At the MACE-MPA-0 (machine-learned potential) level, Sr2ZrRuO6 in P4/mmm (remark: not the ground state) shows a shear modulus (Hill average) of 74.10 GPa, a Young's modulus (Hill average) of 191.9 GPa, an elastic constant C11 of 279.4 GPa, an elastic constant C12 of 92.02 GPa, an elastic constant C13 of 90.90 GPa and an elastic constant C33 of 299.2 GPa.
According to LAK, LaNiGa2 in Cmmm has a density of states within about 0.2 eV of the Fermi level of 0.626 states/eV per atom.
At the GGA-PBEsol level, ordered W0.25Mo0.75N in P-6m2 (-3% uniaxial strain along [0001]) shows a density of states within about 0.2 eV of the Fermi level of 0.369 states/eV per atom, an energy relative to the unstrained cell of 20.80 meV/atom and a uniaxial stress, positive in tension of -21.76 GPa.
At the GGA-PBE level, Fe3Co2Ni in P4/mmm shows a net magnetic moment of 2.03 μB/atom.
According to GGA-PBEsol, In3AsSb2 in Imm2 (at 1 GPa) has a lattice constant a of 4.484 Å, a lattice constant b of 13.45 Å, a lattice constant c of 6.320 Å, a density of 5.777 g/cm³, a mean distance to the nearest neighbour of 2.685 Å and a shortest distance from As to its first shell of neighbours of 2.623 Å.
At the GGA-PBEsol level, Co2Cu in P-3m1 (remark: doubtful) shows a density of states within about 0.2 eV of the Fermi level of 0.753 states/eV per atom.
At the MACE-MPA-0 (machine-learned potential) level, Mo6PtAl in Pm-3 (+1.5% uniaxial strain along [111]) shows an energy relative to the unstrained cell of 2.064 meV/atom and a uniaxial stress, positive in tension of 2.824 GPa.
In experiments on unstrained AlF3 (R-3c), the volume is 10.90 Å³/atom (diffraction). At the GGA-PBEsol level, cubic aluminium trifluoride (-2% biaxial strain in the (001) plane) shows a volume of 11.3 Å³/atom.
According to DFT-LDA, Mo3AlC2 in P63/mmc has a theoretical band gap of 0.00 eV.
According to PET-OMAD-S (machine-learned potential), niobium monophosphide in P-6m2 has a volume of 15.5 Å³/atom.
According to MEAM (force field), MnFeCo6 in P4/mmm has a volume of 11.2 Å³/atom.
At the PET-OMat-S (machine-learned potential) level, Ca3SbN in Pm-3m (+1% uniaxial strain along [110]) shows an energy relative to the unstrained cell of 0.806 meV/atom and a uniaxial stress, positive in tension of 1.106 GPa.
In experiments on PtO2 (P-3m1), the band gap is 1.3 eV (film, optical). At the GW (G₀W₀@PBE) level, CdI2-type platinic oxide shows a theoretical band gap of 2.51 eV.
At the PBE+U level, GeZr2SiO8 in Cmm2 shows a volume of 10.9 Å³/atom.
According to rev-vdW-DF2, Ge2BiSbS5 in R3m (+3% uniaxial strain along [1-100]) has a lattice constant a of 3.945 Å, a lattice constant c of 48.48 Å, a density of 4.951 g/cm³, a mean distance to the nearest neighbour of 2.636 Å, a shortest distance from Bi to its first shell of neighbours of 2.701 Å and a longest distance from Bi to its first shell of neighbours of 3.009 Å.
At the PET-OMat-S (machine-learned potential) level, Zr4CAs4 in I4/mmm (remark: without LO-TO splitting) shows a highest zone-center phonon frequency of 322 cm-1.